Q: What does r2SCAN meta-GGA give for LaYGeBr2 (R3m)?
A: The formation energy per atom is -1.71 eV per atom.

Q: What does r2SCAN meta-GGA give for Dy3MgBi4 (R3m)?
A: The V/N is 30.6 Å³/atom.

Task: estimate the r2SCAN meta-GGA result for La4Ni7Sn8 (P-42m).
Answer: G 22.5 GPa and Young's modulus 62 GPa

Task: estimate the r2SCAN meta-GGA result for NiBN (R3m).
Answer: maximum local magnetic moment 0.94 μ_B, J<sub>s</sub> 0.36 T, magnitude of the spin polarisation of the Fermi-level density of states 69 % and energy gain of the FM state over the most stable alternative spin configuration 0.0 meV per magnetic atom

Task: estimate the r2SCANh result for rhombohedral sodium hexafluoroarsenate (R-3).
Answer: computed smallest direct band-gap energy E<sub>g</sub>,dir 8.10 eV and crystal density 3.25 g/cm3

Q: What does r2SCAN+rVV10 give for EuSO4 (Cmcm)?
A: The formation energy per atom is -2.40 eV per atom.

Q: What does r2SCAN+rVV10 give for K<sub>2</sub>CuSb (Cmcm)?
A: The formation energy per atom is -0.39 eV per atom.

Task: estimate the vdW-DF-cx result for cubic CaZrO3 (Pm-3m).
Answer: formation energy per atom -3.26 eV per atom
Experimentally, CaZrO3 (Pnma) has a formation enthalpy of -1776 kJ/mol (powder, 298.15 K, hydrofluoric acid solution calorimetry).